{"compound": "CaZn2H3O3F3", "space_group": "Cm", "method": "DFT (PBEsol)", "formation energy [eV/atom]": -2.0}
{"compound": "BiSr2Cs2As", "space_group": "P4mm, no. 99", "method": "DFT (PBEsol)", "remark": "doubtful", "mean electronic relative permittivity": 6.814, "mean lattice thermal conductivity at 300 K [W/(m K)]": 0.545, "lattice thermal conductivity across the c axis at 300 K [W/(m K)]": 0.633, "lattice thermal conductivity along the c axis at 300 K [W/(m K)]": 0.370, "mean lattice thermal conductivity at 300 K with a single isotope of each element [W/(m K)]": 0.546, "long-wavelength refractive index (mean over directions)": 2.610}
{"compound": "Li3AsO4", "space_group": "I-42m, no. 121", "method": "AM05", "lowest optical phonon at the zone centre (negative if imaginary) [cm⁻¹]": 240.7}
{"compound": "Al2ScN3", "space_group": "P-6m2, no. 187", "system": "under uniaxial strain of -1.5% in the [1-100] direction", "method": "AM05", "theoretical smallest direct gap [eV]": 2.485}
{"compound": "Ga2LaSr", "space_group": "Amm2, no. 38", "method": "optB88-vdW", "density of states within about 0.2 eV of the Fermi level [states/eV per atom]": 0.994, "mean Fermi velocity [10⁵ m/s]": 2.320}
{"compound": "AlGa2AsTe3", "space_group": "Cm, no. 8", "method": "DFT (PBEsol)", "theoretical smallest direct gap [eV]": 0.149}
{"compound": "NiCu5Pt2", "space_group": "I4/mmm, no. 139", "system": "-1% (100) biaxial strain", "method": "DFT (PBEsol)", "remark": "doubtful: the average over energy may be far from the value at the Fermi level itself, and can even change the other way", "density of states within about 0.2 eV of the Fermi level [states/eV per atom]": 0.784}
{"compound": "GaInPSb", "space_group": "P3m1, no. 156", "system": "under +2.25% shear between [0001] and [1-100]", "method": "HSE06 hybrid DFT", "theoretical smallest direct gap [eV]": 0.549, "energy relative to the unstrained cell [meV/atom]": 1.172, "shear stress [GPa]": 0.611}
{"compound": "RbLaF4", "space_group": "P4/mmm", "method": "RS-DDH", "theoretical smallest direct gap [eV]": 11.29}
{"compound": "CuLaOS", "space_group": "Cmme, no. 67", "method": "r2SCAN meta-GGA", "density [g/cm³]": 5.707, "mean distance to the nearest neighbour [Å]": 2.272, "lattice constant a [Å]": 5.700, "lattice constant b [Å]": 5.734, "lattice constant c [Å]": 8.919, "mean distance from the Cu site to its 2 nearest neighbours [Å]": 2.172, "experimental value": "CuLaOS (P4/nmm): density 6.14 g/cm³ (measured density)"}
{"compound": "ordered Al0.5In0.5O", "space_group": "I4mm, no. 107", "system": "under uniaxial strain of +1% in the [110] direction", "method": "DFT (PBEsol)", "static dielectric constant": 10}
{"compound": "Hg3S2Se", "space_group": "Immm, no. 71", "method": "r2SCAN meta-GGA", "elastic Debye temperature [K]": 163.1}
{"compound": "B2PAs", "space_group": "P-4m2, no. 115", "system": "pressurized to 16 GPa", "method": "SOGGA11", "remark": "doubtful", "mean electronic relative permittivity": 9.895, "long-wavelength refractive index (mean over directions)": 3.146}
{"compound": "Pb2GeSi7", "space_group": "Imm2", "method": "DFT (PBEsol)", "lowest optical phonon at the zone centre (negative if imaginary) [cm⁻¹]": 32.85, "mean lattice thermal conductivity at 300 K [W/(m K)]": 15.61, "mean lattice thermal conductivity at 300 K with a single isotope of each element [W/(m K)]": 16.06}
{"compound": "half-Heusler PdZrGe", "method": "DFT-LDA", "remark": "without LO-TO splitting", "highest zone-center phonon frequency [cm-1]": 226}
{"compound": "AgCs3Te", "space_group": "P63/m, no. 176", "system": "under uniaxial strain of -1.5% in the [0001] direction", "method": "WC", "lowest optical phonon at the zone centre (negative if imaginary) [cm⁻¹]": 18.73}
{"compound": "CsNbO3", "space_group": "R3m", "method": "WC", "lowest optical phonon at the zone centre (negative if imaginary) [cm⁻¹]": 153.4}
{"compound": "Al2In4P3Sb3", "space_group": "P3m1, no. 156", "system": "+1.6% [11-20] uniaxial strain, lateral dimensions fixed", "method": "r2SCAN meta-GGA", "mean distance to the nearest neighbour [Å]": 2.582, "shortest distance from Al to its first shell of neighbours [Å]": 2.369, "longest distance from Al to its first shell of neighbours [Å]": 2.679}
{"compound": "Zn2SrBaSi2", "space_group": "P-3m1, no. 164", "method": "PET-OMat-S (machine-learned potential)", "remark": "without LO-TO splitting", "highest zone-center phonon frequency [cm-1]": 263}
{"compound": "AlCoMn2", "space_group": "F-43m, no. 216", "system": "+3% (110) biaxial strain", "method": "r2SCAN meta-GGA", "strain normal to the (110) plane [%]": -2.095}
{"compound": "cristobalite-type AlPO4", "space_group": "I-4, no. 82", "system": "-2% (001) biaxial strain", "method": "B1WC", "volume [Å³/atom]": 15, "experimental value": "unstrained AlPO4 (P3121): volume 12.89 Å³/atom (diffraction)"}
{"compound": "Al3CuRu2", "space_group": "Cmmm, no. 65", "system": "pressurized to 2.5 GPa", "method": "r2SCAN meta-GGA", "lattice constant a [Å]": 4.109, "lattice constant b [Å]": 12.44, "lattice constant c [Å]": 3.039, "density [g/cm³]": 7.413, "mean distance to the nearest neighbour [Å]": 2.527, "shortest distance from Al to its first shell of neighbours [Å]": 2.494}
{"compound": "theta-TaN", "system": "-1.5% (10-10) biaxial strain", "method": "PET-MAD-S 1.6 (machine-learned potential)", "lowest optical phonon at the zone centre (negative if imaginary) [cm⁻¹]": 511.9}
{"compound": "PtGe2", "space_group": "Fm-3m, no. 225", "method": "DFT-LDA", "formation energy [eV/atom]": -0.3}
{"compound": "ZnCo2Ge2", "space_group": "P-3m1, no. 164", "method": "r2SCAN meta-GGA", "formation energy [eV/atom]": 0.0}
{"compound": "CV2", "space_group": "P-3m1, no. 164", "method": "DFT-LDA", "volume [Å³/atom]": 10, "experimental value": "CV2 (Pbcn): volume 10.99 Å³/atom (diffraction)"}
{"compound": "Cu4Ni", "space_group": "I4/m, no. 87", "method": "PET-OMat-S (machine-learned potential)", "formation energy [eV/atom]": 0.0}
{"compound": "ScGaAlN3", "space_group": "Imm2", "system": "at 2.5 GPa", "method": "LMBJ", "theoretical band gap [eV]": 2.8}
{"compound": "SnGe6C", "space_group": "P3m1, no. 156", "system": "under uniaxial strain of +1.5% in the [0001] direction", "method": "DFT-LDA", "volume [Å³/atom]": 21}
{"compound": "RuMo", "space_group": "P-6m2, no. 187", "method": "DFT (PBEsol)", "density of states within about 0.2 eV of the Fermi level [states/eV per atom]": 0.894, "mean Fermi velocity [10⁵ m/s]": 5.103, "Drude plasma energy (mean over directions) [eV]": 7.321, "Drude plasma energy (in the basal plane) [eV]": 7.644, "Drude plasma energy (along c) [eV]": 6.626, "resistivity times mean free path, ρλ (mean over directions) [10⁻¹⁶ Ω m²]": 5.871}
{"compound": "ZnInHf", "space_group": "P4/nmm, no. 129", "method": "DFT (PBEsol)", "resistivity times mean free path, ρλ (along c) [10⁻¹⁶ Ω m²]": 18.44}
{"compound": "GaPt2Zr", "space_group": "P63/mmc, no. 194", "method": "HSE06 hybrid DFT", "density of states within about 0.2 eV of the Fermi level [states/eV per atom]": 0.373, "shear modulus (Hill average) [GPa]": 67.71, "Young's modulus (Hill average) [GPa]": 182.0, "elastic constant C11 [GPa]": 302.1, "elastic constant C12 [GPa]": 163.6, "elastic constant C13 [GPa]": 122.0}